Simulation summary

formula, space group, system, experimental value, method, result
Cu3Ti-type Cu3Sn, -, -, volume = 14.05 Å³/atom (diffraction), PET-MAD-S 1.6 (machine-learned potential), atomic volume 14.0 Å³ per atom
Mg2AuCd, "Fm-3m, #225", "(110) facet, 9.4 Å thick", -, DFT-PBEsol, specific surface energy 0.76 J m⁻²